Compound  Symmetry  Case  expt.  Method  Remark  Result
Pt10In2CS  Pmmm  at 3 GPa  -  DFT (PBEsol)  -  theoretical band gap 0.00 eV
Cu₂GaAlO₄  P3̄m1  -  CuAl0.5Ga0.5O2 (alloy, R-3m): band gap 2.84 eV (optical absorption)  DFT (LDA)  -  theoretical band gap 1.22 eV
MnPtGa  F4̄3m  on the lattice of MnPtSb  unstrained MnPtGa (C1_b half-Heusler, F-43m): saturation moment per atom 1.06 μB  DFT (PBE)  -  magnetic moment 1.34 μB per atom
AuCrSiO₄  Pnma  -  -  PBE+U  -  volume 11.9 Å³ per atom
face-centered cubic Ru  -  -  Ru (P63/mmc): Young's modulus 414 GPa (static); Ru (hcp, P63/mmc): shear modulus 170 GPa (298 K, annealed)  r²SCAN+rVV10  -  density of states within about 0.2 eV of the Fermi level 1.024 states/eV per atom; mean Fermi velocity 7.125 10⁵ m/s; shear modulus (Hill average) 194.4 GPa; Young's modulus (Hill average) 490.2 GPa; elastic constant C11 510.3 GPa; elastic constant C12 257.8 GPa
Hg2SSe  P3m1  -  -  MS2  doubtful: it includes the strain energy of another functional's geometry  formation energy -0.14 eV per atom
Cd4SSeTe2  P2/m  -  -  PW91  -  volume 25.5 Å³ per atom
antiperovskite Sc₃SnC  -  -  -  DFT (PBE)  -  volume 18.7 Å³ per atom
La  Im-3m  -  La (Fm-3m): volume 37.13 Å³/atom (diffraction)  DFT (PBEsol)  -  volume 34.7 Å³ per atom
Pb2ZrTiO6  Pmm2  -  -  DFT (PBEsol)  doubtful: the cell's symmetry or starting geometry may have kept it from a lower structure  hole mass (harmonic mean over directions) 0.516 m_e
InBCO  -  2D form  -  DFT (PBE)  -  hole mass (harmonic mean over directions) 0.382 m_e
MoTaCSi  R3m  -  -  SevenNet-l3i5 (machine-learned potential)  -  volume 13.5 Å³ per atom
Ga2O3  Pbcn  +2.4% biaxial strain in the (001) plane  unstrained Ga2O3 (β, C2/m): electron mass 0.28 m_e (single crystal, approximate)  DFT (PBE)  -  electron effective mass 0.19 electron masses
ZrSSe  P3m1  -  ZrSSe (alloy, P-3m1): band gap 1.32 eV (optical absorption)  rSCAN  -  theoretical band gap 0.70 eV
In₂PSb  Pmn2₁  -  -  PET-MAD-S 1.6 (machine-learned potential)  -  lowest optical phonon at the zone centre (negative if imaginary) 42.55 cm⁻¹
Ba2FeNbO6  P4/mmm  -  -  DFT (PBEsol)  not the ground state  elastic constant C13 88.78 GPa; elastic constant C33 157.5 GPa; elastic constant C44 95.76 GPa; largest spin moment on one atom 3.088 μB; Poisson's ratio (Hill average) 0.237; longitudinal speed of sound in a polycrystal 6.230 km/s
Mn₂FeNi₉  P4/mmm  -  -  WC  -  density of states within about 0.4 eV of the Fermi level 0.875 states/eV per atom; spin polarisation near the Fermi level -18.33 %; largest spin moment on one atom 3.217 μB
h-YFeO₃  P6₃/mmc  +1.5% biaxial strain in the (0001) plane  -  DFT (r2SCAN)  not the ground state  largest spin moment on one atom 4.114 μB; energy relative to the unstrained cell 3.279 meV/atom; mean in-plane stress, positive in tension 2.819 GPa
Ga₅AlN₆  Cm  -  -  DFT (PBE)  -  theoretical band gap 2.06 eV
W₃MoSSe₇  P3m1  -1% biaxial strain in the (0001) plane  -  GFN1-xTB (tight binding)  doubtful: it relaxed to a cell whose proportions differ from the given one's by over 8%  volume 18.5 Å³ per atom
BiS₂  C2/m  +1.6% uniaxial strain along [100], other dimensions held  -  DFT (PBEsol)  doubtful  hole mass (harmonic mean over directions) 0.307 m_e
Fe₃Si  Pm3̄n  -  Fe3Si (DO3, Fm-3m): saturation moment per atom 1.2 μB (extrapolated to 0 K)  TPSS  -  magnetic moment 1.64 μB per atom
MgSc₂SnO₆  Imm2  -  -  DFT (PBEsol)  -  electron effective mass 0.40 electron masses
GaBP₂  P4̄m2  -  -  DFT (r2SCAN)  without LO-TO splitting  highest zone-center phonon 703 cm⁻¹